DFT results

ZnAl₃GeN₅ [P222₁] by r2SCAN → high-frequency dielectric constant ε∞ 4.76, frequency of the lowest Γ-point optical mode 90 cm⁻¹, maximum phonon frequency ω_max at Γ (with NAC) 882 cm⁻¹, mean polar phonon frequency 609 cm⁻¹
Li2MgCrRe2B6P12 [Cmc21] by Boltzmann equation in r2SCAN → proportion of κL due to wave-like phonon tunnelling at room temperature (Boltzmann equation, r2SCAN) 6.83 %, lattice thermal conductivity anisotropy κ_max/κ_min at room temperature (r2SCAN) 5.9, lowest directional κL at room temperature (r2SCAN) 1.76 W m-1 K-1, average frequency-normalised phonon broadening at room temperature at the r2SCAN level 0.6 %, direction-averaged lattice contribution to the thermal conductivity at room temperature from Boltzmann transport theory at the r2SCAN level 7.38 W m-1 K-1
PbNb2O6 [Pbcn] by r2SCAN → volume per atom 13.7 A^3/atom; vs measured: PbNb2O6 (R3m): volume 13.62 Å³/atom (diffraction)
Si₃H₄ [P3] by HSE06 → calculated bandgap energy 2.73 eV
Na₂CuSbSe₄ [I4̄2m] by HSE06 → calculated bandgap energy 1.30 eV
NaBa₄Sc₂B₈O₁₈ICl₂ [P4₂nm] by r2SCAN → volume per atom 14.6 A^3/atom
AcN [R3m] by optB86b-vdW → density 9.55 g/cm3, energy relative to competing phases -154 meV per atom
BaMg₄SnBi₂ [R3̄m], temperature: 900, bands: hse06, carriers: electrons, doping: 19 by strained cells' stresses (r2SCAN) → P-wave modulus (AMSET input) 76 GPa
W₂AlSi₃ [P4mm] by r2SCAN → G-modulus 158 GPa, Young's modulus E 381 GPa
CuBe₂ [Fd3̄m] by r2SCAN+rVV10 → formation energy from the elements -0.14 eV/atom
(111) CaRe₂O₈ surface [P2₁3] by r2SCAN → surface formation energy 0.22 J m-2
Li₆Os₈Rh₇ [P3̄m1] by PBEsol → density 13.32 g/cm3, density of states at the Fermi level 0.80 per eV per atom
Cu₂Ge [P6̄2m] by r2SCAN → formation energy from the elements 0.20 eV/atom
Ni2Ir3TaO12 [Cmmm] by r2SCAN → density 9.23 g/cm3, energy relative to competing phases 59 meV per atom, atomisation energy per atom 5.37 eV/atom, density of states at the Fermi level 0.24 per eV per atom
HgCdTe₂ [P3m1] by HSE06 → calculated bandgap energy 0.56 eV
MnPdPt₂O₆ [R3] by r2SCAN+U (remark: without scattering by spins) → lattice thermal conductivity along the a axis at room temperature from the Boltzmann transport equation with r2SCAN+U 17.45 W m-1 K-1, lattice thermal conductivity along the b axis at room temperature (BTE, r2SCAN+U) 17.45 W m-1 K-1, c-axis lattice thermal conductivity at room temperature from the Boltzmann transport equation with r2SCAN+U 9.60 W m-1 K-1, maximum directional κL at room temperature from the r2SCAN+U phonon Boltzmann transport equation 17.45 W m-1 K-1, r2SCAN+U BTE mean phonon thermal conductivity at room temperature neglecting phonon-isotope scattering 14.97 W m-1 K-1